crystal & symmetry & functional & result & expt. \\
\hline
MnTiWO$_6$ & #163 & HSE06 & electronic part of the relative permittivity (ε$_{el}$) 5.17; optical index n 2.27; birefringence δ 0.351; sub-bandgap reflectance 0.151; electronic polarisability 14.2 Å³ per formula unit & - \\
VF3·2H2O & P21/c & HSE06 & electronic part of the relative permittivity (ε$_{el}$) 2.30; optical index n 1.52; birefringence δ 0.052; sub-bandgap reflectance 0.042; electronic polarisability 6.49 Å³ per formula unit & - \\
Mg$_4$Te$_3$S & #31 & HSE06 & electronic part of the relative permittivity (ε$_{el}$) 4.73; optical index n 2.18; birefringence δ 0.034; sub-bandgap reflectance 0.137; electronic polarisability 32.1 Å³ per formula unit & - \\
Li2O2 & P-6m2 & r2SCAN & electronic part of the relative permittivity (ε$_{el}$) 2.74; lattice contribution to the permittivity ε$_{latt}$ 6.69; optical index n 1.65; birefringence δ 0.291; sub-bandgap reflectance 0.061; electronic polarisability 2.86 Å³ per formula unit & - \\
Cs$_2$CoF$_6$ & #225 & r2SCAN+U and HSE06 & electronic part of the relative permittivity (ε$_{el}$) 2.21; lattice contribution to the permittivity ε$_{latt}$ 2.61; optical index n 1.49; birefringence δ 0.000; sub-bandgap reflectance 0.038; electronic polarisability 12.1 Å³ per formula unit & - \\
SrCO3 & P21/m & r2SCAN & electronic part of the relative permittivity (ε$_{el}$) 2.62; lattice contribution to the permittivity ε$_{latt}$ 4.67; optical index n 1.62; birefringence δ 0.177; sub-bandgap reflectance 0.056; electronic polarisability 5.58 Å³ per formula unit & SrCO3 (aragonite type, Pnma): refractive index = 1.62 (average over the principal directions); SrCO3 (strontianite, Pnma): size of the birefringence = 0.148 (at 589 nm) \\
MgV$_2$O$_2$F$_6$ & #1 & r2SCAN+U and HSE06 & electronic part of the relative permittivity (ε$_{el}$) 2.65; lattice contribution to the permittivity ε$_{latt}$ 3.62; optical index n 1.63; birefringence δ 0.282; sub-bandgap reflectance 0.057; electronic polarisability 12.7 Å³ per formula unit & - \\
Zn(HSO4)2 & P21/c & HSE06 & electronic part of the relative permittivity (ε$_{el}$) 2.43; optical index n 1.56; birefringence δ 0.056; sub-bandgap reflectance 0.048; electronic polarisability 11.2 Å³ per formula unit & - \\
rhombohedral SbI3 & R-3 & r2SCAN and r2SCAN+rVV10 & electronic part of the relative permittivity (ε$_{el}$) 6.79; lattice contribution to the permittivity ε$_{latt}$ 9.94; optical index n 2.61; birefringence δ 0.359; sub-bandgap reflectance 0.198; electronic polarisability 25.9 Å³ per formula unit & electronic permittivity = 5.3 (in the basal plane), refractive index = 2.78 (at 589 nm, 298 K), size of the birefringence = 0.46 (single crystal, at 700 nm, 295 K, uniaxial negative) \\
AlTa(PO$_4$)$_2$(SO$_4$) & #9 & HSE06 & electronic part of the relative permittivity (ε$_{el}$) 2.71; optical index n 1.65; birefringence δ 0.038; sub-bandgap reflectance 0.060; electronic polarisability 19.5 Å³ per formula unit & - \\
Mg$_2$SnSiN$_4$ & #121 & r2SCAN & electronic part of the relative permittivity (ε$_{el}$) 4.94; lattice contribution to the permittivity ε$_{latt}$ 4.00; optical index n 2.22; birefringence δ 0.175; sub-bandgap reflectance 0.144; electronic polarisability 13.1 Å³ per formula unit & - \\
Lu(SeO$_3$)F & #14 & r2SCAN & electronic part of the relative permittivity (ε$_{el}$) 3.48; lattice contribution to the permittivity ε$_{latt}$ 7.31; optical index n 1.87; birefringence δ 0.152; sub-bandgap reflectance 0.091; electronic polarisability 8.40 Å³ per formula unit & - \\